## Ca2SnGeTe4 (Cmc21)
DFT-HSE06 results
calculated smallest direct band-gap energy E_g,dir: 1.05 eV

## Ga(NH3)2Cl3 (C2/m)
DFT-HSE06 results
calculated smallest direct band-gap energy E_g,dir: 5.26 eV

## KYAs2O7 (C2, no. 5)
DFT-HSE06 results
calculated smallest direct band-gap energy E_g,dir: 5.93 eV

## ScIn3Cl6 (P21/c, no. 14)
DFT-HSE06 results
calculated smallest direct band-gap energy E_g,dir: 3.25 eV

## CsIBrF (P4mm)
DFT-HSE06 results
calculated smallest direct band-gap energy E_g,dir: 2.69 eV

## AlVO4 (C2/m, no. 12)
DFT-HSE06 results
calculated smallest direct band-gap energy E_g,dir: 3.91 eV

## AgBiTi2O6 (R3)
DFT-HSE06 results
calculated smallest direct band-gap energy E_g,dir: 3.91 eV
bandgap calculated with spin–orbit coupling (SOC): 3.55 eV
density: 7.07 g/cm3
energy relative to competing phases: 62 meV per atom

## NiHf2S4 (Cm, no. 8)
DFT-HSE06 results
calculated smallest direct band-gap energy E_g,dir: 0.85 eV

## IBrCl (P-1, no. 2)
rev-vdW-DF2 results
calculated smallest direct band-gap energy E_g,dir: 0.96 eV

## ErVO4 (I41/a)
DFT-HSE06 results
remark: 4f levels left out
calculated smallest direct band-gap energy E_g,dir: 4.27 eV

## TaO2F (Cc, no. 9)
DFT-HSE06 results
calculated smallest direct band-gap energy E_g,dir: 4.80 eV
lab value: TaO2F (perovskite-type with empty A site, Pm-3m): band gap = 4.1 eV (powder, diffuse reflectance)

## Rb2Tl2I5Br3 (P4mm)
DFT-HSE06 results
calculated smallest direct band-gap energy E_g,dir: 2.78 eV